When Mn3Rh intermetallic [Pm-3m] is calculated with rSCAN (remark: doubtful: a missing or small moment may come from starting with too little spin, or none), the cell volume per atom is 11.3 Å3/atom.
We ran PET-OMat-S (machine-learned potential) on nickel gallium arsenide (Ni4GaAs3) [P-6m2] and found that its lowest optical phonon frequency at Γ (imaginary shown as negative) is 81.16 cm-1.
We ran PET-OMat-S+D3(BJ) (machine-learned potential) on chalcostibite CuSbS2 (-1.6% biaxial strain in the (001) plane) and found that its cell volume per atom is 19.7 Å3/atom. When unstrained CuSbS2 (Pnma) is measured, the volume is 20.69 Å³/atom (diffraction).
When Mn2FeNi intermetallic [Pmm2] is calculated with DFT-HSE06, the lowest optical phonon frequency at Γ (imaginary shown as negative) is 146.7 cm-1.